First-principles data

Crystal; Symmetry; System; Method; Calculated band gap [eV]; measured
HfZrGe2O8; No. 3; [010]–[001] shear strain: +3.38%; r2SCAN meta-GGA; 3.79; -
BaNa2S2; No. 164; -; HSE06@PBE; 4.03; -
Cd5HgS6; No. 8; -; r2SCAN meta-GGA; 1.19; -
Ni6GeSi; P4/mmm; -; PBE+SOC; 0.00; -
lutetium oxybromide; No. 129; -; DFT-LDA; 4.08; -
palladium diselenide; No. 205; +3% (010) biaxial strain, out-of-plane dimension fixed; rev-vdW-DF2; 0.00; unstrained PdSe2 (Pbca): band gap = 0.4 eV (powder, resistivity)
Ti3Nb2C2N3; No. 44; -0.75% biaxial strain parallel to (001); r2SCAN meta-GGA; 0.00; -
MoSTe; No. 160; -; DFT (PBEsol); 0.29; -
Fe3Co4; No. 166; ε_[11-20] = +2.4%, uniaxial; optB88-vdW; 0.00; -
PbZnSSe; No. 187; -; optB88-vdW; 0.00; -
MgTiGeO5; No. 38; +2.4% biaxial strain parallel to (010); HSEsol; 4.34; -
LaMn2Ge2; No. 139; in the ferromagnetic phase; DFT (PBE); 0.00; -